At the PBEsol level, cubic InSe (Fm3̄m) (in the InTe lattice) shows a density of states within about 0.2 eV of the Fermi level of 0.609 states/eV per atom, a mean Fermi velocity of 6.934 10⁵ m/s, an elastic constant C11 of 22.11 GPa, an elastic constant C12 of 27.01 GPa and an elastic constant C44 of 17.94 GPa.
At the PBE level, rhombohedral LaFeO₃ (R3̄c) shows a density of states within about 0.2 eV of the Fermi level of 0.538 states/eV per atom, a spin polarisation near the Fermi level of -63.34 % and a largest spin moment on one atom of 2.507 μB. Experimentally, LaFeO3 (Pnma) has an ordered moment of 4 μB (for Fe, 290 K, neutron powder diffraction).